Computed values

Ti6CN5 (No. 155) by AM05 => mean density of states in a window of roughly ±0.4 eV centred on EF 0.761 states/eV per atom, spin polarization P close to the Fermi level 10.06 %, maximum local spin moment 0.178 μB
BiCuS2 (No. 62) by r²SCAN => average volume per atom 22 Å^3/atom; vs expt.: volume = 21.85 Å³/atom (diffraction)
N2Te3O2 (C2/c) by rVV10 => lowest ω_opt(Γ) (< 0 if imaginary) 28.90 cm^-1
Ni3PtSi2 (No. 99) by LDA => average volume per atom 12 Å^3/atom